Simulation summary

Q: What does SevenNet-l3i5 (machine-learned potential) give for S substituting for Se (site 1 of 4) in Pt5Se8Te2 in P-1 (1 in 16) (remark: doubtful: it includes the strain energy of another functional's geometry)?
A: The substitutional energy is 0.08 eV.

Q: What does DFT-r2SCAN give for a potassium atom occupying a calcium lattice site in CsCaP in P4/nmm (substitution level 1/8)?
A: The net spin magnetization integrated over the cell is 1 μB and the maximum spin magnetic moment on a single atom is 0.169 μB.

Q: What does PET-OMat-S (machine-learned potential) give for the Ta3TiC3Si (0 1 0) surface in Cm (7.6 Å slab)?
A: The specific surface energy is 2.75 J/m2.

Q: What does DFT (LDA) give for Ba3Au2In7 in R-3m (remark: doubtful: it includes the strain energy of another functional's geometry)?
A: The heat of formation is -0.50 eV per atom.

Q: What does SevenNet-l3i5 (machine-learned potential) give for Pd6Au2Ag in C2/m?
A: The volume is 16.3 Å³/atom.

Task: estimate the DFT-PBEsol result for an antimony atom occupying a cobalt lattice site in gamma′-TaCo3 (substitution level 1/24).
Answer: N(E) within ~0.4 eV of EF 0.923 states/eV per atom

Task: estimate the DFT-r2SCAN result for a (110) film of VPd2Cu (about 8 Å thick).
Answer: vacuum work function 4.61 eV

Task: estimate the DFT-HSE06 result for the (100) surface of Zr2Co2Al in P4/mbm (6.9 Å film).
Answer: vacuum work function 3.40 eV

Q: What does DFT-r2SCAN give for an iron atom occupying a nickel lattice site in TiRh2Ni in P4/mmm (substitution level 1/8) (remark: doubtful)?
A: The unit cell dimension a is 3.856 Å, the lattice parameter c is 3.561 Å, the mean dopant-site bond length (CN = 12) is 2.682 Å and the relative change in volume per atom is 0.811 %.

Q: What does MS-PBEl give for the BaIrO5 (0 0 1) surface in P-1 (13.2 Å slab)?
A: The vacuum work function is 4.53 eV.

Q: What does r²SCAN+D3(BJ) give for Mo3VS5Se3 in P3m1?
A: The unit cell dimension a is 3.219 Å and the lattice parameter c is 25.02 Å.

Q: What does MS-B86bl give for the PtPdSi4 (11-20) surface in R-3m (6.1 Å slab)?
A: The vacuum work function is 4.92 eV.

Q: What does r²SCAN+SOC give for a neutral molybdenum-on-tungsten antisite (site 2 of 2) in ordered W0.75Mo0.25Si2 in P4/mmm (relative to the pure elements, supercell of 48 atoms)?
A: The formation enthalpy is -0.55 eV.

Q: What does DFT-HSE06 give for the SnS (1 0 0) surface in I4/m (11.1 Å slab)?
A: The electron affinity χ is 3.61 eV.
In experiments on SnS (orthorhombic (GeS-type, Pnma)), the electron affinity is 3.78 eV ((100) face, photoemission plus optical absorption).

Task: estimate the mBJ result for a neutral vacant antimony site (site 2 of 2) in Al5Sb3Te3 in Pmm2 (simulation box of 44 atoms).
Answer: computed largest energy gap near the Fermi level 0.724 eV and computed electronic gap between occupied and empty levels 0.724 eV

Task: estimate the DFT-r2SCAN result for the Pt2SnBi (11-20) surface in P-6m2 (10.6 Å slab).
Answer: vacuum work function 4.50 eV